First-principles data

Compound & Space group & System & Method & Remark & Formation energy [eV per atom] & experiment \\
\hline
tetragonal GaSc5Y2N8 & P4/mmm, #123 & - & GGA-PBE & doubtful: it includes the strain energy of another functional's geometry & -1.5 & - \\
hexagonal VWS4 & P-6m2, #187 & - & PBE+D3(BJ) & - & -1.0 & - \\
TaSiC2 & P3m1 & P3m1 order with 12% unlike pairs & RPBE & doubtful: it includes the strain energy of another functional's geometry & -0.1 & - \\
hexagonal Ga2La & P6/mmm, #191 & - & GGA-PBE & - & -0.7 & formation enthalpy -207.6 kJ/mol (298 K, direct synthesis calorimetry) \\
tetragonal ZnPb2SeTe2 & I4mm, #107 & - & PET-OMat-S (machine-learned potential) & - & -0.3 & - \\
tetragonal In2CuSbS2 & I-4m2, #119 & - & PET-MAD-S 1.6 (machine-learned potential) & - & -0.4 & - \\
SiO2 & Cc & - & WC & doubtful: it includes the strain energy of another functional's geometry & -2.8 & formation enthalpy -907.4 kJ/mol, or -3.135 eV/atom (298.15 K, assessed thermochemical data) \\
ZrTiSe3Te & P21/m & - & rev-vdW-DF2 & - & -1.1 & - \\
rhombohedral AlTlPAs & R3m, #160 & - & PBEsol+D3 & - & -0.1 & - \\
tetragonal CaLi2I4 & P-42m, #111 & - & PET-OMAD-S (machine-learned potential) & - & -1.4 & - \\
trigonal ZrSi5C3Ge3 & P3m1, #156 & - & GGA-PBE & doubtful: it includes the strain energy of another functional's geometry & 0.2 & - \\
tetragonal BiCa4As & I4mm, #107 & - & r²SCAN & - & -1.0 & - \\
monoclinic PdMgTe4 & P2_1/c, #14 & - & rSCAN & doubtful: it includes the strain energy of another functional's geometry & -0.4 & - \\
monoclinic VNbTaSi6 & P2, #3 & - & r²SCAN & doubtful: it includes the strain energy of another functional's geometry & -0.5 & - \\
orthorhombic Sn2GeSiO8 & Pmmm, #47 & - & GGA-PBE & doubtful: it includes the strain energy of another functional's geometry & -1.7 & - \\
trigonal Zr4S5Se3 & P3m1, #156 & - & r²SCAN & doubtful: it includes the strain energy of another functional's geometry & -1.7 & - \\
CaCdPd5Zn5 & P3m1 & - & MACE-MPA-0 (machine-learned potential) & - & -0.4 & - \\
cubic V3SbF12 & Im-3m, #229 & - & PBE+U & - & -3.0 & - \\
PbGe5 & I-4m2 & - & GGA-PBE & doubtful: it includes the strain energy of another functional's geometry & 0.1 & - \\
YZnIn & Imma & - & PET-OMat-S (machine-learned potential) & - & -0.4 & - \\
monoclinic AuLiNa6S4 & C2/m, #12 & - & GGA-PBEsol & - & -1.0 & - \\
trigonal Mg2AsBr & P3m1, #156 & - & PBE+D3(BJ) & - & -0.8 & - \\
Mn3Pd5Ni6As7 & P-6 & - & GGA-PBE & - & -0.2 & - \\
monoclinic Mo4Se3Te5 & Pm, #6 & - & rev-vdW-DF2 & - & -0.4 & - \\
rhombohedral AlBi2TiO6 & R3, #146 & - & PW91 & - & -2.1 & - \\
zinc-blende SiGe & F-43m, #216 & - & PW91 & - & 0.0 & - \\
tetragonal Ru2Pb2O5 & P4/mmm, #123 & - & GGA-PBEsol & - & -0.9 & - \\
rock-salt indium(III) nitride & - & - & GGA-PBEsol & - & 0.0 & InN (wurtzite, P63mc): formation enthalpy -4.6 kcal/mol (298 K) \\
rhombohedral Au2PCl & R3m, #160 & - & GGA-PBE & - & 0.0 & - \\
V2SnSiO8 & Imm2 & - & GGA-PBEsol & - & -2.3 & - \\
rhombohedral In2Cu3Ni3 & R-3m, #166 & - & GGA-PBE & - & 0.0 & - \\
rhombohedral Ti4CN3 & R-3m, #166 & - & SevenNet-0 (machine-learned potential) & - & -1.6 & - \\